Pb₂Cs₂O₃ in #199 was studied in HSE06, where its magnetic moment per atom equals 0.00 μB/atom.
Mn₅MgO₇F in #160 was studied in r2SCAN+U, where its shear elastic modulus equals 51 GPa and its Young's modulus equals 136 GPa.
Within r2SCAN+rVV10, vacancy-ordered double perovskite Rb2TiCl6 in Fm-3m is found to have a formation enthalpy of -2.19 eV per atom. In the lab, it shows a formation enthalpy of -1767 kJ/mol.
NH₄K₆Na₄Tl₄Be₆AlF₃₀ in #8 was studied in r2SCAN+rVV10, where its magnetic moment per atom equals 0.00 μB/atom.
SrBe3O4 in P-62c was studied in r2SCAN, where its computed smallest direct gap equals 4.65 eV.
Within r2SCAN, Pd₇Mn in #225 is found to have a maximum local magnetic moment of 4.27 Bohr magnetons, a Js of 0.63 T and a ferromagnetic stabilization energy relative to the lowest competing magnetic order of 28 meV per magnetic atom.
CdCaCs₂F₆ in #225 was studied in r2SCAN, where its theoretical density equals 4.86 g/cm^3, its E_hull (compound itself excluded from the hull) equals 0 meV per atom and its atomization energy per atom equals 4.21 eV per atom.
Al₃Au₄ in #139 was studied in r2SCAN, where its volume per atom equals 16.5 Å^3/atom.
A (322)-oriented surface of Ga₄ZnSb₄Te in #1 was studied in r2SCAN+rVV10, where its E_surf equals 0.65 J m⁻².
A (314̄2)-oriented surface of ClO₃F in #160 was studied in r2SCAN+rVV10, where its E_surf equals 0.08 J m⁻².
Within r2SCAN, Nb₂B in #63 is found to have a theoretical density of 7.96 g/cm^3, an E_hull (compound itself excluded from the hull) of 49 meV per atom, an atomization energy per atom of 6.90 eV per atom and a DOS at the Fermi level of 0.60 per eV per atom.
ZrSrN₂ in #166 was studied in r2SCAN, where its magnetic moment per atom equals 0.00 μB/atom.
The (010) surface of CaPb5 in Cmmm was studied in r2SCAN, where its work function φ equals 3.97 eV.
Zr₂CI₂ in #166 was studied in the Boltzmann equation for a metal (on r2SCAN's electron-phonon coupling, with PBEsol's spin-orbit correction), where its electron mean free path λ (300 K) equals 23.1 nm, its phonon-limited electrical resistivity at 300 K (r2SCAN, including any spin-orbit correction) equals 48.78 μΩ cm, its r2SCAN square-wire resistivity ρ (w = 8 nm, T = 300 K, any SOC correction included) equals 71.2 μΩ cm, its electron Drude lifetime τD at T = 300 K from r2SCAN, with spin–orbit correction if any equals 35.4 fs, its ρ_max/ρ_min over directions (r2SCAN, SOC-corrected where applicable) equals 40.10 and its electrical resistivity due to phonon scattering at 300 K in the direction of highest conductivity (r²SCAN plus any spin-orbit coupling correction) equals 32.92 μΩ cm.
ZnMg₂ in #58 (pH: 7) was studied in a Pourbaix diagram (r2SCAN, with tabulated energies of ions and oxides), where its aqueous decomposition free energy ΔG_pbx at 1.23 V and pH 7 equals 5.64 eV per atom, its proportion of atoms other than O and H forming aqueous or gaseous species at 1.23 V and pH 7 equals 100 % and its volume of oxygen-bearing solid decomposition products relative to the original volume at 1.23 V and pH 7 equals 0.0.
Within Boltzmann equation in r2SCAN, TaCuAg₂Te₄ in #111 (temperature: 300) is found to have an orientation-averaged phonon thermal conductivity at 300 K from r²SCAN Boltzmann transport calculations of 2.67 W/mK, a smallest eigenvalue of the κL tensor at 300 K (r2SCAN-BTE) of 2.39 W/mK, a r2SCAN Boltzmann-transport lattice thermal conductivity anisotropy (highest/lowest direction) at 300 K of 1.35, a mean fractional phonon linewidth ⟨Γ/ω⟩ at T = 300 K from r²SCAN of 2.5 % and an off-diagonal fraction κOD/κL at 300 K (BTE, r2SCAN) of 1.49 %.